Calculated properties

We ran DFT-HSE06 on Rb₂NaLuBr₆ (I4/m) and found that its calculated electronic band gap is 5.69 eV.

We ran evGW0 on LiBaSF (P4/nmm) and found that its calculated electronic band gap is 6.00 eV.

We ran r2SCAN+U on NiMnAl₂O₆ (R3) and found that its calculated electronic band gap is 1.90 eV.

When Gd₄BiAuO₄ (Cmmm) is calculated with DFT-r2SCAN, the calculated electronic band gap is 0.79 eV.

We ran r2SCAN0 on GaPO4 (C2221) and found that its calculated electronic band gap is 7.94 eV. When GaPO4 (P3121) is measured, the band gap is 7.1 eV.

When thortveitite (Sc₂Si₂O₇) is calculated with r2SCAN0, the calculated electronic band gap is 7.59 eV.

When Mg(N₃)₂ (Ama2) is calculated with DFT-HSE06, the calculated electronic band gap is 5.74 eV.

We ran DFT-HSE06 on TlAgS (Pnma) and found that its calculated electronic band gap is 1.37 eV.

When Li₈MgGe (P4/nmm) is calculated with DFT-PBE, the calculated electronic band gap is 0.00 eV.

We ran DFT-HSE06 on Co₂IO₆ (P-31c) and found that its calculated electronic band gap is 3.36 eV.

When RbZnSb (P63/mmc) is calculated with DFT-HSE06, the calculated electronic band gap is 1.18 eV.

When MnThTe₃ (Cmcm) is calculated with DFT-HSE06, the calculated electronic band gap is 0.68 eV.

We ran DFT-PBE on Mg2BeF6 (P21) and found that its calculated electronic band gap is 7.02 eV.

When KPdRhF₆ (Pmmm) is calculated with DFT-HSE06, the calculated electronic band gap is 1.99 eV.

We ran r2SCANh on Th₂SbON (I-4m2) and found that its calculated electronic band gap is 1.21 eV.

We ran DD-r2SCANH with spin-orbit coupling on BaThO₃ (Imma) and found that its calculated electronic band gap is 5.70 eV.